Comparing methods with experiment: cohesive energy

antifluorite Rb2Se (Fm-3m)
- calculated, r²SCAN: 2.6 eV/atom
- calculated, diffusion Monte Carlo on cohesion (with LDA's fixed nodes): 2.67 eV/atom
- calculated, PBE: 2.45 eV/atom
- measured: 2.78 eV per atom (heats of formation)

CaI2 (P-3m1)
- calculated, RPA, on the r2SCAN+rVV10 structure: 3.17 eV/atom
- calculated, r²SCAN: 3.39 eV/atom
- calculated, PBE: 3.16 eV/atom
- measured: 224.7 kcal/mol, or 3.248 eV per atom

alpha-BeBr2
- calculated, diffusion Monte Carlo on cohesion (with LDA's fixed nodes): 3.3 eV/atom
- calculated, diffusion Monte Carlo, on the r2SCAN+rVV10 structure: 3.26 eV/atom
- calculated, r²SCAN: 3.31 eV/atom
- measured: 208.2 kcal/mol, or 3.009 eV per atom (298 K)
- measured: 3.13 eV per atom (heats of formation)
- measured: 220.1 kcal/mol, or 3.181 eV per atom

γ-VH2
- calculated, PBE: 3.52 eV/atom
- calculated, r²SCAN: 3.35 eV/atom
- calculated, r2SCAN+rVV10: 3.46 eV/atom
- measured: 3.42 eV per atom

α-Li2O
- calculated, PBE: 3.95 eV/atom
- calculated, r²SCAN: 3.98 eV/atom
- calculated, AFQMC: 4.031 eV/atom
- measured: 275.99 kcal/mol, or 3.9894 eV per atom (single crystal, 0 K)
- measured: 4.033 eV per atom
- measured: 279.5 kcal/mol, or 4.04 eV per atom (atomization energy per formula unit)

BeTe (F-43m)
- calculated, the RPA on formation and cohesion (on r2SCAN's orbitals): 3.27 eV/atom
- calculated, r²SCAN: 3.5 eV/atom
- calculated, PBE: 3.44 eV/atom
- measured: 661 kJ/mol, or 3.43 eV per atom (heats of formation)

rutile GeO2
- calculated, r2SCAN+rVV10: 5.16 eV/atom
- calculated, PBE: 4.91 eV/atom
- calculated, diffusion Monte Carlo on cohesion (with LDA's fixed nodes): 5.02 eV/atom
- measured: 340.9 kcal/mol, or 4.928 eV per atom (rutile)

rhombohedral B4C
- calculated, diffusion Monte Carlo, on the r2SCAN structure: 6.39 eV/atom
- calculated, diffusion Monte Carlo on cohesion (with LDA's fixed nodes): 6.36 eV/atom
- calculated, r²SCAN: 6.52 eV/atom
- measured: 3020 kJ/mol, or 6.26 eV per atom

ZnSO4 (Pnma)
- calculated, r2SCAN+rVV10: 4.31 eV/atom
- calculated, r²SCAN: 4.2 eV/atom
- measured: 2389 kJ/mol, or 4.1267 eV per atom (atomisation enthalpy at 298 K)

3C-SiC (F-43m)
- calculated, PBE: 6.41 eV/atom
- calculated, r²SCAN: 6.44 eV/atom
- calculated, AFQMC: 6.468 eV/atom
- measured: 6.34 eV per atom (β (cubic))
- measured: 1185 kJ/mol, or 6.141 eV per atom (zinc blende)
- measured: 6.48 eV per atom (with the zero-point energy taken out)

1T-ZrSe2
- calculated, diffusion Monte Carlo on cohesion (with LDA's fixed nodes): 5.28 eV/atom
- calculated, AFQMC on cohesion (with the RPA's size correction): 5.39 eV/atom
- calculated, r²SCAN: 5.16 eV/atom
- measured: 5.09 eV per atom (heats of formation)

Magnéli phase Ti6O11
- calculated, r²SCAN: 6.78 eV/atom
- measured: 6.5652 eV per atom (0 K)

CdI2-type MgI2
- calculated, r2SCAN+rVV10: 2.8 eV/atom
- calculated, r²SCAN: 2.63 eV/atom
- calculated, diffusion Monte Carlo, on the r2SCAN+rVV10 structure: 2.68 eV/atom
- measured: 2.52 eV per atom (heats of formation)
- measured: 180 kcal/mol, or 2.602 eV per atom
- measured: 174.3 kcal/mol, or 2.519 eV per atom (298 K)

hcp Mg (P63/mmc)
- calculated, r²SCAN: 1.71 eV/atom
- calculated, r2SCAN+rVV10: 1.82 eV/atom
- measured: 1.52 eV per atom (sublimation energy)
- measured: 1.53 eV per atom (sublimation energy)

VF4 (P21/c)
- calculated, r²SCAN: 4.74 eV/atom
- calculated, r2SCAN+rVV10: 4.83 eV/atom
- measured: 4.63 eV per atom (heats of formation)

triclinic WO3 (P-1)
- calculated, r2SCAN+rVV10: 6.57 eV/atom
- calculated, r²SCAN: 6.44 eV/atom
- measured: 6.3084 eV per atom (triclinic, 0 K)